DFT results

Q: What does HSEsol give for KLaO2 (R-3m)?
A: The volume is 18.1 Å³/atom.
When it is measured, the volume is 18.49 Å³/atom (diffraction).